NaCa2Si3O8(OH) (P-1): theory against experiment

### Density
| source | value | notes |
|---|---|---|
| r²SCAN | 2.88 g/cm³ | calculated |
| experiment | 2.88 g/cm³ | pectolite |
| experiment | 2.857 g/cm³ | pectolite, natural, Lake Nipigon, Ontario |
| experiment | 2.8 g/cm³ | pectolite, specific gravity of mineral |
| experiment | 2.86 g/cm³ | pectolite, mineral specific gravity |

### Volume
| source | value | notes |
|---|---|---|
| r²SCAN | 11.96 Å³/atom | calculated |
| experiment | 11.99 Å³/atom | diffraction |
| experiment | 12.00 Å³/atom | diffraction |